Simulation summary

formula & space group & theory & remark & volume per atom [Å³/atom] & observed \\
\hline
In2PAs & Pmc21 & GFN1-xTB (tight binding) & - & 27.2 & - \\
V2Pt3Zn & P4/mmm & DFT (PBEsol) & - & 13.9 & - \\
ZnRe2O8 (zinc perrhenate) & P-3m1 & rev-vdW-DF2 & doubtful: the pseudopotential, basis or grid may have caused an error & 16.1 & - \\
Zr2TiS6 & C2/m & HSE06+D3 & - & 22.0 & - \\
In3NPSb & Cm & hybrid DFT (HSE06) & - & 24.7 & - \\
Mg6Pt5Ag & P2/m & r2SCAN+D3(BJ) & - & 15.5 & - \\
Ge4Se7O & P1 & hybrid DFT (HSE06) & - & 27.3 & - \\
TaW5Mo & Fmm2 & DFT (r2SCAN) & - & 16.1 & - \\
ordered Zr0.5Ti0.5Se2 & P2/m & rev-vdW-DF2 & - & 23.4 & volume = 23.13 Å³/atom (diffraction) \\
BaAuO2 & C2/m & DFT (PBEsol) & - & 17.6 & - \\
MgCd3Se4 & P-43m & SCAN & - & 27.9 & - \\
Ba2ZnSeO6 & Fm-3m & HSEsol & - & 12.2 & - \\
AgZn2TlS4 & I-42m & MACE-MPA-0 (machine-learned potential) & - & 23.0 & - \\
Hf2Te3 & R-3 & DFT (r2SCAN) & - & 28.1 & - \\
ZrNAt & Pmmn & HSE06+D3 & - & 25.5 & - \\
ordered Rb0.5Li0.5Cl & P4/nmm & PET-MAD-S 1.6 (machine-learned potential) & - & 26.1 & - \\